{"formula": "LiTaO3", "sg": "No. 63", "case": "-3% biaxial strain in the (100) plane", "xc": "DFT (PBEsol)", "a [Å]": 6.763, "lattice constant b [Å]": 7.301, "lattice constant c [Å]": 5.466, "density [g/cc]": 5.805, "average nearest-neighbor distance ⟨dNN⟩ [Å]": 1.872, "shortest Li nearest-neighbour distance [Å]": 1.852, "experiment": "unstrained LiTaO3 (trigonal (3m), R3c): density = 7.46 g/cm³ (single crystal)"}
{"formula": "ordered Mg0.25Zn0.75O", "sg": "No. 156", "case": "+2.4% biaxial strain in the (11-20) plane", "xc": "PBE0@PBE", "calculated lowest direct bandgap [eV]": 3.561, "experiment": "Mg0.25Zn0.75O (alloy, P63mc): band gap = 3.83 eV (film, optical absorption)"}
{"formula": "Hf2NbGeO8", "sg": "C2/m", "xc": "DFT (PBEsol)", "V/N [Å³ per atom]": 10.2}
{"formula": "PdPt2", "sg": "No. 194", "xc": "EAM (force field)", "V/N [Å³ per atom]": 15.4}
{"formula": "LiNbO2", "sg": "No. 194", "xc": "PBE+SOC", "average electron effective mass [m₀]": 1.67}
{"formula": "Hg2PbP2", "sg": "No. 115", "case": "at 6 GPa", "xc": "LAK", "D(E) averaged from about 0.2 eV below to about 0.2 eV above EF [states/eV per atom]": 0.380}
{"formula": "Ge4SSe2Te", "sg": "Pm", "case": "-2.25% uniaxial strain along [010]", "xc": "GW (G0W0 from PBE)", "calculated lowest direct bandgap [eV]": 1.106}
{"formula": "La4MgOS6", "sg": "No. 186", "case": "+1% uniaxial strain along [0001]", "xc": "DFT (PBE)", "hole conductivity effective mass (directional harmonic mean) [m₀]": 0.794, "E(ε) − E(0) [meV per atom]": 0.720, "stress along the uniaxial loading direction (positive for tension) [GPa]": 1.024}
{"formula": "SrTiO3", "sg": "No. 99", "xc": "PBE+SOC", "V/N [Å³ per atom]": 12.3, "experiment": "SrTiO3 (Pm-3m): volume = 11.91 Å³/atom (diffraction)"}
{"formula": "HfZrSi2O8", "sg": "I-4m2", "xc": "r2SCAN meta-GGA", "calculated lowest direct bandgap [eV]": 5.658}
{"formula": "ordered Ga0.25Sc0.5Al0.25N", "sg": "No. 10", "xc": "DFT (PBE)", "wavenumber of the lowest-lying optical phonon at the Brillouin zone centre (negative if imaginary) [1/cm]": 136.7}
{"formula": "Ba2BiTaO6", "sg": "No. 38", "xc": "DFT-LDA", "remark": "doubtful", "hole conductivity effective mass (directional harmonic mean) [m₀]": 0.295}
{"formula": "cadmoselite (CdSe)", "case": "+2% uniaxial strain along [0001]", "xc": "DFT (PBEsol)", "remark": "without LO-TO splitting", "highest optical phonon frequency at Γ [1/cm]": 180}
{"formula": "Ga5SbP2As4", "sg": "No. 146", "case": "on the lattice of Ga5AlP2As4", "xc": "DFT (PBEsol)", "average nearest-neighbor distance ⟨dNN⟩ [Å]": 2.376, "mean distance d_avg of the 4 nearest atoms from the Sb site [Å]": 2.671}
{"formula": "BaCuRuAs2", "sg": "I-4m2", "case": "+1% uniaxial strain along [001]", "xc": "DFT (PBEsol)", "calculated E_gap [eV]": 0.00}
{"formula": "ScInO3", "sg": "No. 155", "case": "-4.5% biaxial strain in the (0001) plane, other dimensions held", "xc": "DFT (PBE)", "average nearest-neighbor distance ⟨dNN⟩ [Å]": 2.043, "shortest O nearest-neighbour distance [Å]": 2.018, "maximum first-shell O–neighbour separation r_max [Å]": 2.225}